Within G0W0@r²SCAN, monoclinic K2O4W (space group C2/m) is found to have a smallest direct quasiparticle gap from G0W0 on top of r2SCAN of 7.56 eV and an offset of the smallest direct gap above the band gap in G0W0 starting from r2SCAN of 0.22 eV.

Within band alignment in G0W0 (on r²SCAN's bands), the tetragonal AlNaTe2(101) surface (space group I-42d) (against: water) (remark: from the mean of two faces 0.4 eV apart) is found to have a limiting driving force for water splitting at pH 7 on the most stable surface (G0W0) of 1.11 eV.

the monoclinic Ag5Al5BeMgTe12(111) surface (space group C2) was studied in r²SCAN, where its surface energy equals 0.37 J m-2.

Within r²SCAN, tetragonal FFeO4S (space group P4/n) is found to have a density of 3.67 g/cm³, an E_compound − E_competing phases of 11 meV atom⁻¹ and a cohesive energy E_c of 4.55 eV atom⁻¹.

Within r²SCAN, monoclinic CuNbO3 (space group C2/m) is found to have a calculated direct band gap of 1.20 eV. Experiment gives it a smallest direct gap of 2.09 eV (powder, diffuse reflectance).

monoclinic CsFO3Te (space group P21/c) was studied in HSE06, where its calculated direct band gap equals 4.52 eV and its calculated band gap with SOC equals 4.51 eV.

monoclinic MgO6V2 (space group C2/m) was studied in PBE0, where its volume per atom equals 13.2 Å^3/atom. Experimentally, it has a volume of 11.28 Å³/atom (diffraction).

triclinic As5Mg2Sn2Tl (space group P1) was studied in r²SCAN, where its density equals 5.08 g/cm³, its E_compound − E_competing phases equals 37 meV atom⁻¹ and its cohesive energy E_c equals 2.94 eV atom⁻¹.